{"formula": "hexagonal RbSn2AsBr2", "sg": "P-6m2, #187", "xc": "rev-vdW-DF2", "bulk modulus B [GPa]": 28}
{"formula": "LuGd2Ru4Ge4", "sg": "Immm", "xc": "PBE+U", "length of lattice vector a [Å]": 4.223, "unit cell dimension b [Å]": 6.919, "unit-cell parameter c [Å]": 13.75}
{"formula": "trigonal Se", "sg": "P3121, #152", "xc": "r²SCAN", "C33 [GPa]": 82.34, "C44 [GPa]": 15.45, "Poisson's ratio (Voigt–Reuss–Hill average)": 0.273, "aggregate compressional wave velocity V_P [km s⁻¹]": 2.386, "transverse wave speed c_T in a polycrystalline solid [km s⁻¹]": 1.335, "Debye temperature Θ_D from the average sound velocity [K]": 144.6, "experimental value": "C33 76.1 GPa (trigonal, single crystal, 298 K), C44 14.8 GPa (trigonal, single crystal, 298 K), Poisson's ratio 0.27 (trigonal, isotropic value calculated from elastic data), longitudinal speed of sound 3350 m/s (293 K), Debye temperature 152 K (calorimetric, limit T to 0 K); Se (amorphous): transverse speed of sound 0.96 km/s (290 K)"}
{"formula": "Sr2GaSbO6", "sg": "Fm-3m", "xc": "rSCAN", "remark": "doubtful", "reciprocal of the direction-averaged inverse hole effective mass [m0]": 1.006}
{"formula": "tetragonal Ba2SnTiO6", "sg": "P4/mmm, #123", "case": "+1.5% biaxial strain in the (001) plane", "xc": "GGA-PBE", "strain energy [meV atom⁻¹]": 5.201, "average in-plane stress (σ_xx + σ_yy)/2 (tensile > 0) [GPa]": 4.057}
{"formula": "orthorhombic Cr2MoCN2", "sg": "Amm2, #38", "xc": "GGA-PBEsol", "length of lattice vector a [Å]": 2.662, "unit cell dimension b [Å]": 2.743, "unit-cell parameter c [Å]": 14.15, "ρ [g cm⁻³]": 7.710, "mean nearest-neighbour (NN) spacing [Å]": 2.047, "shortest N nearest-neighbour distance [Å]": 2.036}
{"formula": "MgCd2ZnS4", "sg": "P3m1", "case": "-2.4% uniaxial strain along [11-20]", "xc": "GGA-PBEsol", "mean strain normal to the load axis [%]": 0.803}
{"formula": "K2ClBr", "sg": "R-3m", "case": "+1% biaxial strain in the (0001) plane", "xc": "r²SCAN+D3(BJ)", "CBM effective mass [m0]": 0.41}
{"formula": "trigonal ordered CdS0.75Te0.25", "sg": "P3m1, #156", "case": "-3.6% biaxial strain in the (0001) plane", "xc": "PET-MAD-S 1.6 (machine-learned potential)", "strain energy [meV atom⁻¹]": 19.30, "average in-plane stress (σ_xx + σ_yy)/2 (tensile > 0) [GPa]": -3.168}
{"formula": "B20 CrSi", "xc": "GGA-PBEsol", "ρ [g cm⁻³]": 5.622, "mean nearest-neighbour (NN) spacing [Å]": 2.291, "length of lattice vector a [Å]": 4.557, "mean bond length between the Cr site and its 13 nearest neighbours [Å]": 2.607, "experimental value": "density 5.43 g/cm³ (pycnometry), a = 4.607 Å"}
{"formula": "tetragonal YBi2O4Cl", "sg": "P4/mmm, #123", "xc": "GGA-PBE", "CBM effective mass [m0]": 0.27}
{"formula": "HfZr2S5Se", "sg": "P3m1", "xc": "PBE+D3(BJ)", "bulk modulus B [GPa]": 39}
{"formula": "NaLiNb2O6", "sg": "R3", "case": "-2% biaxial strain in the (0001) plane", "xc": "GGA-PBEsol", "CBM effective mass [m0]": 1.27}
{"formula": "PdNi3GeSi3", "sg": "Pm", "case": "-1.5% biaxial strain in the (100) plane", "xc": "GGA-PBEsol", "distance from Ge to its farthest first-shell neighbor [Å]": 2.799, "(100) out-of-plane strain [%]": 1.542}
{"formula": "GaAlAsSb", "sg": "R3m", "xc": "PET-OMAD-S (machine-learned potential)", "lowest ω_opt(Γ) (< 0 if imaginary) [1/cm]": 52.70}
{"formula": "sulvanite-type Cu3TaS4", "xc": "PET-OMAD-S (machine-learned potential)", "enthalpy of formation [eV atom⁻¹]": -0.63}
{"formula": "rhombohedral ordered Ga0.75Al0.25N", "sg": "R-3m, #166", "case": "-0.75% biaxial strain in the (0001) plane", "xc": "GGA-PBE", "reciprocal of the direction-averaged inverse hole effective mass [m0]": 0.724, "strain energy [meV atom⁻¹]": 2.259, "average in-plane stress (σ_xx + σ_yy)/2 (tensile > 0) [GPa]": -4.461}
{"formula": "trigonal WSSe", "sg": "P3m1, #156", "xc": "optB88-vdW", "remark": "doubtful: it includes the strain energy of another functional's geometry", "E − E(P-6m2 ordering) [meV atom⁻¹]": -4.379}
{"formula": "rutile RuO2", "xc": "GFN1-xTB (tight binding)", "volume [Å³ per atom]": 10.6, "experimental value": "volume 10.45 Å³/atom (diffraction)"}
{"formula": "tetragonal HfNiPb5", "sg": "P4/mmm, #123", "xc": "GGA-PBEsol", "enthalpy of formation [eV atom⁻¹]": 0.22}
{"formula": "orthorhombic Ni2InSb", "sg": "Pmn21, #31", "xc": "GGA-PBEsol", "remark": "doubtful: the k-mesh, or the interpolation on it, may be too coarse", "mean density of states in a window of roughly ±0.2 eV centred on E_F [states/eV per atom]": 0.380}
{"formula": "rhombohedral TiTaC2", "sg": "R-3m, #166", "xc": "GGA-PBE", "ρ [g cm⁻³]": 9.791, "mean nearest-neighbour (NN) spacing [Å]": 2.199, "length of lattice vector a [Å]": 3.123, "unit-cell parameter c [Å]": 30.46, "mean bond length between the Ti site and its 6 nearest neighbours [Å]": 2.192}
{"formula": "monoclinic Sn2PbSi5", "sg": "Pm, #6", "case": "+2.4% biaxial strain in the (001) plane", "xc": "SevenNet-0 (machine-learned potential)", "strain energy [meV atom⁻¹]": 5.930, "average in-plane stress (σ_xx + σ_yy)/2 (tensile > 0) [GPa]": 1.442}
{"formula": "hexagonal KHgSb", "sg": "P63mc, #186", "xc": "GGA-PBEsol", "remark": "without LO-TO splitting", "maximum zone-center phonon frequency (no LO-TO splitting) [1/cm]": 128}
{"formula": "monoclinic Cs4V2S5", "sg": "Cm, #8", "xc": "optB88-vdW", "max. atomic spin moment m_s [μ_B]": 1.701}
{"formula": "tetragonal ordered Ga0.875Al0.125P", "sg": "P-4m2, #115", "xc": "GFN1-xTB (tight binding)", "volume [Å³ per atom]": 22.4}
{"formula": "HfTa3C4", "sg": "Pm-3m", "xc": "r²SCAN", "lowest ω_opt(Γ) (< 0 if imaginary) [1/cm]": 149.6}
{"formula": "hexagonal HfNbN2", "sg": "P-6m2, #187", "case": "+0.5% biaxial strain in the (0001) plane", "xc": "PET-OMat-S (machine-learned potential)", "strain energy [meV atom⁻¹]": 1.001, "average in-plane stress (σ_xx + σ_yy)/2 (tensile > 0) [GPa]": 2.818}
{"formula": "rhombohedral ZnSiTe3", "sg": "R3c, #161", "xc": "MACE-MPA-0 (machine-learned potential)", "remark": "without LO-TO splitting", "maximum zone-center phonon frequency (no LO-TO splitting) [1/cm]": 256}
{"formula": "alpha-quartz SiO2", "case": "+1.5% biaxial strain in the (11-20) plane", "xc": "non-SCC DFTB (tight binding)", "strain energy [meV atom⁻¹]": 1.213, "average in-plane stress (σ_xx + σ_yy)/2 (tensile > 0) [GPa]": 1.074}
{"formula": "beta-brass (CuZn)", "sg": "Pm-3m, #221", "xc": "GGA-PBEsol", "remark": "doubtful", "mean carrier speed at the Fermi energy [10⁵ m/s]": 13.53}
{"formula": "tetragonal Ti2CN", "sg": "P4/mmm, #123", "case": "+1.5% biaxial strain in the (100) plane, other dimensions held", "xc": "GFN1-xTB (tight binding)", "strain energy [meV atom⁻¹]": 8.617, "average in-plane stress (σ_xx + σ_yy)/2 (tensile > 0) [GPa]": 8.252}